ordered Sr$_{0.5}$Ca$_{0.5}$Te (R-3m) / DFT (LDA) / mass per unit volume 4.894 g cm⁻³ / average nearest-neighbor distance 3.163 angstrom / a-axis length 4.511 angstrom / length of lattice vector c 22.12 angstrom / average distance from the Te site to its 6 nearest neighbors 3.192 angstrom
MgZn$_{5}$O$_{6}$ (P3m1), (0001) in-plane biaxial strain of -1% / HSE06@PBE / calculated electronic band gap 2.80 eV
InSb$_{3}$Se$_{2}$Te$_{4}$ (R3m) / SevenNet-0+D3(BJ) (machine-learned potential) / c$_{44}$ 9.27 GPa / Hill-averaged Poisson ratio 0.404
Be (P6$_{3}$/mmc), at a pressure of 12 GPa / DFT (PBEsol) / DOS within ~0.2 eV of E$_{F}$ 0.055 states/eV per atom / direction-averaged Drude plasma frequency 5.870 eV / in-plane Drude plasma frequency 6.288 eV / c-axis Drude plasma frequency 4.926 eV / ρ × λ (directional average) 18.36 10⁻¹⁶ Ω m² / in-plane ρλ product 16.33 10⁻¹⁶ Ω m²
K2NiF4-type Ba$_{2}$ZrO$_{4}$, [110] axis strained uniaxially by +3% / DFT (PBEsol) / volume 17.0 Å³ per atom; vs experiment: unstrained Ba2ZrO4 (I4/mmm): volume = 17.16 Å³/atom (diffraction)
graphite (C) (P6$_{3}$/mmc), (0001) in-plane biaxial strain of -0.5% / rev-vdW-DF2 / lowest zone-center optical phonon frequency (negative if imaginary) 46.99 cm^-1
CuPt (P4/mmm), at a pressure of 6 GPa / DFT (LDA) / Fermi velocity averaged over the Fermi surface 4.094 10⁵ m/s
LiInO2 (P4/nmm), -0.75% biaxial strain in the (001) plane / GW (G₀W₀@PBEsol) / calculated lowest direct bandgap 2.622 eV
Cd$_{3}$SSe$_{2}$ (Imm2) / DFT (PBE) / mass per unit volume 5.116 g cm⁻³ / average nearest-neighbor distance 2.610 angstrom / a-axis length 4.321 angstrom / b lattice parameter 12.97 angstrom / length of lattice vector c 6.108 angstrom / average distance from the Cd site to its 4 nearest neighbors 2.647 angstrom
ZrTiS4 (P-4m2), at 12 GPa / DFT (LDA) / volume 16.8 Å³ per atom
ordered In$_{0.25}$Ga$_{0.25}$Al$_{0.5}$P (P3m1), (0001) plane strained biaxially by +3%, remaining dimensions unchanged / DFT (PBEsol) (remark: without LO-TO splitting) / highest phonon wavenumber at q = 0 (without LO–TO splitting) 417 cm^-1
SnSi2O6 (C2), -1% uniaxial strain along [100] / DFT (LDA) / volume 13.4 Å³ per atom
ZrWMo$_{2}$N$_{4}$ (P2/m) / DFT (r2SCAN) / heat of formation -0.74 eV per atom
BaSeS (Cc) / DFT (PBE) / calculated electronic band gap 1.07 eV
beta-H$_{2}$CdO$_{2}$ / PBE+D3(BJ) / K$_{0}$ 49 GPa; vs experiment: bulk modulus = 37.6 GPa (powder, 300 K, X-ray diffraction in a diamond anvil cell)
ordered Cd$_{0.5}$Zn$_{0.5}$Te (Pmn2$_{1}$), (001) in-plane biaxial strain of +1% / DFT (PBE) / volume 33.2 Å³ per atom
InAl$_{2}$As$_{3}$ (P3m1) / GFN1-xTB (tight binding) / volume 23.1 Å³ per atom
MnNiO2 (P3m1) / SevenNet-0 (machine-learned potential) / volume 10.4 Å³ per atom
ordered In$_{0.5}$Al$_{0.5}$P$_{0.5}$As$_{0.5}$ (Pmm2), at a pressure of 1 GPa / SCAN / volume 23.7 Å³ per atom
B20 RuGe (P2$_{1}$3), at a pressure of 8 GPa / MACE-MPA-0 (machine-learned potential) / volume 14.0 Å³ per atom
TaVAsP (Imm2) / PET-OMat-S (machine-learned potential) / lowest zone-center optical phonon frequency (negative if imaginary) 164.7 cm^-1
BaEuSi$_{4}$ (Pnma) / PBE+U / heat of formation -0.37 eV per atom
LiNa$_{5}$S$_{6}$ (Amm2) / PET-MAD-S 1.6 (machine-learned potential) / heat of formation -1.03 eV per atom
Cu (Fm-3m) / DFT (PBE) / DOS within ~0.2 eV of E$_{F}$ 0.305 states/eV per atom / Fermi velocity averaged over the Fermi surface 10.79 10⁵ m/s / Voigt–Reuss–Hill shear modulus 53.55 GPa / Hill-averaged Young's modulus 142.3 GPa / Hill-averaged Poisson ratio 0.329 / polycrystalline P-wave velocity 4.855 km s⁻¹; vs experiment: shear modulus = 48.3 GPa (293 K, 99.9% purity), Young's modulus = 125 GPa (fcc), Poisson's ratio = 0.33 (fcc, polycrystal), longitudinal speed of sound = 4560 m/s